Calculated properties

Within r²SCAN, Co₄Pd₃Ni (space group Immm) is found to have a density of states within about 0.2 eV of the Fermi level of 0.698 states/eV per atom, a spin polarisation near the Fermi level of -69.73 % and a largest spin moment on one atom of 2.076 μB. GaAlNSb (space group P3m1) was studied in PBEsol, where its volume equals 18.6 Å³ per atom. Ca₈Te₃SeF₈ (space group C2/m) was studied in HSE12s, where its calculated smallest direct gap equals 2.464 eV. Within r²SCAN, In2Ge2O7 (space group Fd-3m) (-1.2% uniaxial strain along [110]) is found to have a volume of 10.5 Å³ per atom. When unstrained In2Ge2O7 (C2/m) is measured, the volume is 12.73 Å³/atom (300 K, diffraction). Within SCAN, TiRuSi (space group P6̄2m) (remark: doubtful: it includes the strain energy of another functional's geometry) is found to have an energy of formation of -0.92 eV per atom. HgPb₃Se₂Te₂ (space group Cmmm) (+1.2% biaxial strain parallel to (010)) was studied in r²SCAN, where its mean in-plane stress, positive in tension equals 1.495 GPa. Within HSE06, MnSn (space group C2/m) is found to have a volume of 22.0 Å³ per atom. Within RS-DDH, trizinc divanadate (space group R3̄m) (+1% biaxial strain parallel to (0001)) is found to have a calculated band gap of 5.19 eV. As measured, unstrained Zn3V2O8 (Cmce) has a band gap of 2.96 eV (powder, UV-vis absorption edge with integrating sphere). Cr₄Al₁₁ (space group P1̄) was studied in SOGGA (remark: doubtful: the cell's symmetry or starting geometry may have kept it from a lower structure), where its net moment equals 0.24 μB per atom. La₂CuIrAs₂O₂ (space group P4̄m2) (-1.5% biaxial strain parallel to (001)) was studied in r²SCAN, where its volume equals 18.0 Å³ per atom. CaCrBr₆ (space group R3̄) was studied in PBEsol, where its elastic constant C13 equals 19.38 GPa, its elastic constant C33 equals 43.47 GPa, its elastic constant C44 equals 15.10 GPa, its Poisson's ratio (Hill average) equals 0.307, its longitudinal speed of sound in a polycrystal equals 3.087 km/s and its transverse speed of sound in a polycrystal equals 1.629 km/s. Within BLYP, Lu₄AlSiNO₈ (space group P2₁/c) (remark: doubtful) is found to have a hole mass (harmonic mean over directions) of 4.211 m_e. Within PBEsol, CaCu₄In (space group F4̄3m) is found to have a density of states within about 0.2 eV of the Fermi level of 0.454 states/eV per atom. FeCo5Al4 (space group P4/mmm) (at 5 GPa) was studied in PBEsol, where its calculated band gap equals 0.00 eV. Within r²SCAN, guanajuatite (dibismuth triselenide) (strained +1.5% in shear between [010] and [001]) is found to have a mean distance to the nearest neighbour of 2.767 Å, a shortest distance from Se to its first shell of neighbours of 2.714 Å and a longest distance from Se to its first shell of neighbours of 3.241 Å. Within PBEsol, an ultrathin sheet of zirconium triselenide (+4.8% equibiaxial in-plane strain) is found to have an ionization potential of 5.51 eV.